Computed values

Cs2PbHgCl6 (I4/mmm) by PBEsol → volume 32 Å3/atom
Fe5Co2Pt2Ni (P4mm), -2.4% isotropic strain within the (100) plane by SevenNet-l3i5 (machine-learned potential) → strain energy 6.072 meV per atom, average in-plane stress (σ_xx + σ_yy)/2 (tensile > 0) -2.935 GPa
AuNi2InSn4 (P-3m1) by MACE-MPA-0 (machine-learned potential) → softest optical mode frequency at q = 0 (negative if unstable) 48.88 cm^-1
rubidium chloride (R3m) by HISS → calculated minimum direct band gap 6.660 eV, harmonic mean of the directional hole effective masses 1.957 m0; vs measured: RbCl (Fm-3m): band gap = 8.3 eV
CdLi2SiTe4 (I-42m) by PBEsol (remark: without LO-TO splitting) → highest optical phonon frequency at Γ 380 cm^-1
C16H8Br2N2O2 (P21/c) by rVV10 → volume 11 Å3/atom; vs measured: volume = 11.51 Å³/atom (298 K, diffraction)
Ti4SnS10 (C2/m) by r2SCAN+D3(BJ) → E_f -1.4 eV atom⁻¹
sodium manganese dioxide (P2/c) by HSE06 → highest spin magnetic moment among all atomic sites 3.715 μB; vs measured: NaMnO2 (C2/m): ordered moment = 2.92 μB (for Mn, neutron powder diffraction)
Hf5C4S (R-3m) by r2SCAN → electronic density of states near the Fermi level (within about 0.2 eV) 0.403 states/eV per atom
Ag2GeS3 (P1) by PBEsol → volume 22 Å3/atom; vs measured: Ag2GeS3 (Cmc21): volume = 22.06 Å³/atom (diffraction)
Fe2CoPd3 (P2/m) by r2SCAN+rVV10 (remark: doubtful: the run may have ended in a false, metastable or unconverged electronic or spin state) → electronic density of states near the Fermi level (within about 0.2 eV) 0.699 states/eV per atom, spin polarization near the Fermi level -66.15 %
Ag2HgSnSTe3 (Cc) by PBEsol → bulk elastic modulus 47 GPa